Comparing methods with experiment: volume

MnSbSe2I (C2/m)
- calculated, PBEsol: 25.79 Å³/atom
- calculated, MACE-MPA-0 (machine-learned potential): 28.17 Å³/atom
- calculated, PBE: 27.75 Å³/atom
- calculated, LDA: 25.33 Å³/atom
- calculated, r2SCAN+rVV10: 27.01 Å³/atom
- experiment: 27.15 Å³/atom (153 K, diffraction)

Ce3GaBr3 (Pm-3m)
- calculated, PET-OMat-S (machine-learned potential): 31.74 Å³/atom
- calculated, PBE: 31.26 Å³/atom
- calculated, r2SCAN+rVV10: 31.54 Å³/atom
- experiment: 30.92 Å³/atom (293 K, diffraction)

KScH2As2O8 (C2/c)
- calculated, r2SCAN+rVV10: 13.47 Å³/atom
- calculated, r²SCAN: 13.77 Å³/atom
- experiment: 13.69 Å³/atom (293 K, diffraction)

Nd3ReO7 (Cmcm)
- calculated, r²SCAN: 14.04 Å³/atom
- experiment: 13.95 Å³/atom (diffraction)

Mn(NO3)2 (Pa-3)
- calculated, r²SCAN: 12.45 Å³/atom
- calculated, SevenNet-l3i5 (machine-learned potential): 13.27 Å³/atom
- calculated, PBEsol: 12.38 Å³/atom
- calculated, r2SCAN+U: 12.5 Å³/atom
- calculated, r2SCAN+rVV10: 12.08 Å³/atom
- calculated, PET-OMat-S (machine-learned potential): 13.3 Å³/atom
- calculated, HSE06+D3: 12.45 Å³/atom
- experiment: 11.85 Å³/atom (diffraction)

KPrGeSe4 (P21)
- calculated, PBE: 31.21 Å³/atom
- calculated, r2SCAN+rVV10: 29.17 Å³/atom
- calculated, r²SCAN: 30.21 Å³/atom
- experiment: 29.20 Å³/atom (298 K, diffraction)

C16H10CoN12 (C2/m)
- calculated, r2SCAN+rVV10: 11.16 Å³/atom
- experiment: 11.77 Å³/atom (293 K, diffraction)

W5O11(PO4)2 (P21)
- calculated, r2SCAN+U: 13.83 Å³/atom
- experiment: 13.65 Å³/atom (diffraction)